Simulation summary

formula & space group & system & experiment & method & remark & highest zone-center phonon [cm⁻¹] \\
\hline
TiO2 & P41212 & at 4.5 GPa & TiO2 (rutile, P42/mnm) at ambient pressure: highest zone-centre phonon 826 cm⁻¹ (Raman) & DFT (PBE) & without LO-TO splitting & 879 \\
MoReS4 & - & sheet, +1.6% biaxial strain in its plane & - & CHGNet 0.3.0 (machine-learned potential) & without LO-TO splitting & 416 \\
MnZn5O6 & Cm & - & - & rigid-ion Morse (force field) & not the ground state; without LO-TO splitting & 658 \\
Ti2N2FBr & - & 2D form, biaxially strained in plane by +1.5% & - & DFT (PBEsol) & without LO-TO splitting & 628 \\
Ge3Si & P3m1 & +5.4% shear strain between [1-100] and [0001] & - & Tersoff (force field) & without LO-TO splitting & 438 \\
hexagonal InCuPd2 & P-6m2 & - & - & PET-MAD-S 1.6 (machine-learned potential) & without LO-TO splitting & 200 \\
trigonal Ga2TeSe & P-3m1 & uniaxial strain ε = +1.5% along [1-100] & - & PBE+D3(BJ) & without LO-TO splitting & 291 \\
monoclinic GeSnO4 & P2_1/c & - & - & rigid-ion Morse (force field) & without LO-TO splitting & 915 \\
Mo2MnFe & P4/mmm & - & - & MACE-MPA-0 (machine-learned potential) & without LO-TO splitting & 192 \\
orthorhombic NiPtCoRu & Pmmm & - & - & MACE-MPA-0 (machine-learned potential) & without LO-TO splitting & 210 \\
tetragonal Au2LiCsCl6 & I-4m2 & - & - & SevenNet-0 (machine-learned potential) & without LO-TO splitting & 332 \\
tetragonal SnSi3 & P-4m2 & same cell size and shape as Si3Ge & - & MACE-MPA-0 (machine-learned potential) & without LO-TO splitting & 514 \\